Computed values

LDA gives the (110) surface of HfW (space group Pm-3m) (7.0 Å film) (remark: doubtful: it includes the strain energy of another functional's geometry) a surface energy of 2.5 J/m².
EAM (force field) predicts that Fe5Ni (space group Cmmm) has a bulk modulus of 183 GPa.
r2SCAN gives monoclinic MgCd₄HgSe₆ (space group #8) a mean electron mass of 0.10 electron masses.
LDA predicts that tetragonal Ge₅Si (100) (space group #119) (6.1 Å film, hydrogen-capped) (remark: doubtful: it includes the strain energy of another functional's geometry) has a surface energy relative to the bulk and H2 molecules of 0.157 J/m².
PET-OMAD-S (machine-learned potential) predicts that the (11-20) surface of MgZnSe2 (space group R3m) (12.2 Å film) has a surface energy of 0.4 J/m².
WC predicts that SnPbSi3Ge5 (space group Cm) has a density of states within about 0.4 eV of the Fermi level of 0.093 states/eV per atom.
PBE+SOC gives a sheet of WS2 (space group P63/mmc) (1 layer) a computed band gap of 1.6 eV. When WS2 (monolayer, P63/mmc) is measured, the band gap is 2.62 eV (monolayer, 77 K, scanning tunnelling spectroscopy).
PBEsol gives In substituting for Sn in SnSi2O6 (space group C2) (1 in 4) a computed widest gap near the Fermi level of 3.210 eV and a computed gap between filled and empty levels of 0.000 eV.
PBE predicts that B3 AlSb has an energy of formation of -0.2 eV per atom. When it is measured, the formation enthalpy is -50.4 kJ/mol (298 K, tabulated standard enthalpy).
PET-OMat-S (machine-learned potential) predicts that neutral silicon on the germanium site (next to 4 Si) in rhombohedral Ge₃Si₃C₂ (space group #160) (32-atom cell, from the pure elements) has a defect formation energy of -0.3 eV.
PBE predicts that indium on the gallium site in trigonal GaAlBAs₃ (space group #156) (1 in 9) has a computed gap between filled and empty levels of 0.074 eV and a computed widest gap near the Fermi level of 0.211 eV.
HSEsol predicts that zinc-blende HgTe (110) (11.5 Å film) has a computed band gap of 1.0 eV. In experiments on bulk HgTe (F-43m), the band gap is 0 eV (a semimetal, at an unstated temperature).
PBEsol gives monoclinic SnIn (space group #12) a computed band gap of 0.0 eV. As measured, SnIn (phase not stated) has a band gap of 0 eV (a metal, no gap).
LDA gives θ-Al₂O₃ (001) (5.4 Å film) a mean distance to the nearest neighbour of 1.739 Å, a distance between the film's outermost nuclei of 4.248 Å and a shortest distance between two atoms of 1.704 Å.
PBEsol gives the (10-10) surface of Pb2CdS2Se (space group P-3m1) (14.2 Å film) a mean distance to the nearest neighbour of 2.729 Å, a distance between the film's outermost nuclei of 12.72 Å and a shortest distance between two atoms of 2.532 Å.
rev-vdW-DF2 predicts that a 2D slab of rhombohedral ZnIn₂S₄ (space group #160) (1 layer) has an energy of formation of -0.6 eV per atom.